DFT results

When the orthorhombic zinc monoantimonide (010) surface [Pbca, #61] (7.7 Å slab) is calculated with WC (remark: doubtful: it includes the strain energy of another functional's geometry), the surface energy is 0.49 J/m².

When ordered W0.5Mo0.5B2 [P-6m2, #187] is calculated with PET-OMAD-S (machine-learned potential), the elastic constant C44 is 213.8 GPa.

We ran DFT-PBEsol on InAlSbAs [P3m1, #156] (remark: doubtful: the k-mesh, or the interpolation on it, may be too coarse) and found that its elastic constant C44 is 17.95 GPa, its Poisson's ratio (Hill average) is 0.310, its longitudinal speed of sound in a polycrystal is 4.121 km/s, its transverse speed of sound in a polycrystal is 2.161 km/s and its elastic Debye temperature is 235.3 K.

When SnGe3Si2N8 [Pm, #6] is calculated with DFT-PBE, the lattice constant a is 8.060 Å, the lattice constant b is 3.108 Å and the lattice constant c is 8.149 Å.

When the tetragonal gamma-lithium aluminium oxide (001) surface (7.8 Å slab) is calculated with DFT-PBEsol, the surface energy is 1.71 J/m².

When the (110) surface of FeTi2S2Se2 [C2/m] (9.7 Å film) is calculated with DFT (r2SCAN) (remark: doubtful), the surface energy is 0.84 J/m².

When the (11-20) surface of ZrWC2 [P-6m2] (4.6 Å film) is calculated with DFT (LDA), the density of states within about 0.2 eV of the Fermi level is 0.711 states/eV per atom.

We ran DFT (LDA) on a nanosheet of diantimony triselenide (Sb2Se3) and found that its lattice constant a is 3.948 Å, its lattice constant b is 9.562 Å and its height between the outermost atoms is 6.194 Å.

When a neutral Mo interstitial in Ti2Mo2CN [I-4m2] (30-atom cell) is calculated with DFT-PBEsol, the density of states within about 0.4 eV of the Fermi level is 0.601 states/eV per atom.

When Ru3IrO8 [C2/m, #12] is calculated with DFT-PBE (remark: doubtful: the average over energy may be far from the value at the Fermi level itself, and can even change the other way), the density of states within about 0.4 eV of the Fermi level is 0.579 states/eV per atom.

In experiments on Mo0.5W0.5S2 (alloy, P63/mmc), the band gap is 1.4 eV (photoluminescence at ambient conditions). We ran DFT (LDA) on ordered Mo0.5W0.5S2 [P-6m2, #187] and found that its calculated widest gap near the Fermi level is 0.870 eV and its calculated gap between filled and empty levels is 0.870 eV.

When the PtPd2Ni3Si3 (010) surface [Amm2, #38] (21.3 Å slab) is calculated with DFT-PBE, the mean distance to the nearest neighbour is 2.364 Å, the distance between the film's outermost nuclei is 19.90 Å and the shortest distance between two atoms is 2.300 Å.